{"compound": "KNaPdSe2", "space_group": "Cmc2_1, orthorhombic", "system": "(110) surface plane, 10.7-Å-thick slab", "method": "HISS", "remark": "doubtful: it includes the strain energy of another functional's geometry", "surface energy [J/m²]": 0.89}
{"compound": "alpha-RhBi2", "system": "(001) surface plane, 9.3-Å-thick slab", "method": "r2SCAN+D3(BJ)-ATM", "density of states within about 0.2 eV of the Fermi energy [states/eV per atom]": 0.603}
{"compound": "La2TiIr3Si4", "space_group": "P-4m2, tetragonal", "system": "neutral H in an interstitial position (H(i)), 30 atoms per supercell, pure elements as reference", "method": "HSE06 hybrid DFT", "remark": "doubtful: it includes the strain energy of another functional's geometry", "formation energy E_f [eV]": -0.03}
{"compound": "Ga2BAs2Sb", "space_group": "Imm2, orthorhombic", "system": "(100) surface plane, 9.7-Å-thick slab", "method": "HSE06 hybrid DFT", "theoretical minimum direct energy gap [eV]": 1.507}
{"compound": "wolframite-type MgWO4", "space_group": "P2/c, monoclinic", "method": "HSE06 hybrid DFT", "atomic volume [Å³ per atom]": 10.9, "lab value": "volume = 10.98 Å³/atom (diffraction)"}
{"compound": "Sc5SiS4", "space_group": "I4/m", "system": "(110) surface, 11.6 Å film", "method": "MS-B86bl", "vacuum work function [eV]": 2.41}
{"compound": "Pt6Ni5P", "space_group": "Immm, orthorhombic", "method": "DFT (PBEsol)", "atomic volume [Å³ per atom]": 12.9}
{"compound": "V4C2PS", "space_group": "P-6m2, hexagonal", "system": "B atom occupying a C lattice site (B(C)), on 1 of 8 sublattice sites", "method": "PET-OMAD-S (machine-learned potential)", "substitution energy E_sub [eV]": 0.26}
{"compound": "WNi8", "space_group": "I4/mmm, tetragonal", "system": "(001) surface plane, 3.5-Å-thick slab", "method": "PET-OMat-S (machine-learned potential)", "surface energy [J/m²]": 2.47}
{"compound": "CoSn", "space_group": "Pm-3m, cubic", "method": "r2SCAN meta-GGA", "density of states within about 0.4 eV of the Fermi energy [states/eV per atom]": 0.456, "DOS spin polarization near E_F [%]": -16.52, "maximum site-projected spin moment [Bohr magnetons]": 1.062}
{"compound": "Y3RhIn2Al3", "space_group": "P-62m, hexagonal", "system": "(10-10) surface plane, 12.3-Å-thick slab", "method": "optB88-vdW", "remark": "doubtful: it includes the strain energy of another functional's geometry", "surface energy [J/m²]": 1.25}
{"compound": "TaRuFeAl", "space_group": "F-43m", "method": "r2SCAN+rVV10", "conduction-band effective mass [m_0]": 0.24}
{"compound": "InGaSSe2", "space_group": "R3m, rhombohedral", "method": "PET-OMat-S+D3(BJ) (machine-learned potential)", "lowest q = 0 optical phonon frequency ν_opt (minus sign if imaginary) [cm⁻¹]": 33.77}
{"compound": "Zr2TaSe6", "space_group": "C2/m", "method": "r2SCAN+D3(BJ)", "atomic volume [Å³ per atom]": 24.7}
{"compound": "Zr2SSeTe2", "space_group": "Pm", "system": "sheet, 3 layers", "method": "N12", "remark": "doubtful", "vacuum work function [eV]": 4.52}
{"compound": "ordered NaSe0.25S0.75", "space_group": "P3m1, trigonal", "method": "HSE06 hybrid DFT", "atomic volume [Å³ per atom]": 23.0}
{"compound": "Mg2La3Au3Sn", "space_group": "Amm2, orthorhombic", "system": "(010) surface plane, 19.6-Å-thick slab", "method": "r2SCAN+SOC", "theoretical band gap [eV]": 0.00}
{"compound": "orthorhombic RuB2", "system": "Cu atom occupying a Ru lattice site (Cu(Ru)), on 1 of 8 sublattice sites", "method": "GAM", "density of states within about 0.4 eV of the Fermi energy [states/eV per atom]": 0.307}
{"compound": "TiSn4S9Se", "space_group": "P1, triclinic", "system": "neutral vacant S site (Va(S)) (site 5 of 9), 30 atoms per supercell, pure elements as reference", "method": "optB86b-vdW", "remark": "doubtful: it includes the strain energy of another functional's geometry", "formation energy E_f [eV]": 1.72}
{"compound": "Ni4InSb", "space_group": "Cmcm, orthorhombic", "method": "DFT (PBEsol)", "theoretical band gap [eV]": 0.00}
{"compound": "ordered Hf0.5Zr0.5SeTe", "space_group": "Pm, monoclinic", "method": "rVV10", "density of states within about 0.4 eV of the Fermi energy [states/eV per atom]": 0.240}
{"compound": "Ge2S3Te", "system": "sheet", "method": "DFT (PBEsol)", "ΔH_f [eV atom⁻¹]": -0.18}
{"compound": "MnRhNiGa", "space_group": "F-43m", "method": "PBEsol+SOC", "theoretical band gap [eV]": 0.00}
{"compound": "Sr2CN2ClBr", "space_group": "Cm, monoclinic", "method": "SevenNet-0 (machine-learned potential)", "G_VRH [GPa]": 13.09, "Hill-averaged Young's modulus [GPa]": 35.07, "Voigt-Reuss-Hill Poisson ratio ν_VRH": 0.340}